Calculated properties

According to PBE, neutral tin on the lead site in PbSnO2 in P4/nmm, #129 (under +1.6% of biaxial strain in the (001) plane, 32-atom cell) has a calculated largest E_g near the Fermi energy of 0.831 eV and a calculated HOMO-LUMO gap of 0.831 eV. According to LDA, In2Ga3PAs4 in Cm, #8 has a calculated HOMO-LUMO gap of 0.000 eV. According to WC, a neutral arsenic vacancy in NiAs2O4 in P4_2/mbc, #135 (28-atom cell) has a total magnetization of the cell of 7 Bohr magnetons and a max. atomic spin moment m_s of 1.612 Bohr magnetons. At the PBE level, a 2D form of β-HfNBr (3 layers) shows a calculated VBM–CBM gap of 1.9 eV. According to r2SCAN, the Mg2Pb(111) surface in Fm-3m, #225 (12.0 Å film) has an electron affinity (EA) of 3.2 eV. According to revTPSS, Hf2Ti4SiGeO16 in I222 (remark: doubtful: it includes the strain energy of another functional's geometry) has an enthalpy of formation of -2.9 eV per atom. According to LDA, the (001) face of anhydrite (CaSO4) (3.5 Å film) has an electron affinity (EA) of 2.3 eV. According to PBE, ordered W0.75Mo0.25N in P-6m2, #187 has an average DOS within approximately ±0.4 eV of the Fermi level of 0.532 states/eV per atom. According to PBE0, MgSn3O4 in Amm2 has a calculated VBM–CBM gap of 2.5 eV. At the optB88-vdW level, the corundum V2O3(0001) surface (9.5 Å film) (remark: doubtful: it includes the strain energy of another functional's geometry) shows a surface energy per unit area of 2.0 J/m^2. As measured, ZnTe (F-43m) has a volume of 28.22 Å³/atom (diffraction). At the PBEsol level, zincblende ZnTe shows a cell volume per atom of 28 Å^3/atom. According to PBE+D3(BJ), a 2D form of HfSSe in P-3m1, #164 (1 layer) has an average distance from each atom to its closest neighbor of 2.584 Å, a height difference Δz between the highest and lowest atoms of 3.032 Å and a lattice parameter a of 3.669 Å. At the PET-OMat-S (machine-learned potential) level, LaYBi2Se4 in P4/mmm, #123 (remark: doubtful: the cell and its end members may not have kept one structure) shows a mixing energy relative to LaY3Se4 and LaBi3Se4 in the Pm-3m structure of 61.78 meV/atom. At the PBEsol level, ordered Si0.375Ge0.625 in P-43m, #215 shows a cell volume per atom of 22 Å^3/atom. At the r2SCAN level, SnSi2 in I41/amd shows a cell volume per atom of 25 Å^3/atom. According to PBEsol, lead incorporated on the aluminum sublattice in InAlPAs in P3m1, #156 (1 in 9) has a calculated largest E_g near the Fermi energy of 0.353 eV and a calculated HOMO-LUMO gap of 0.000 eV.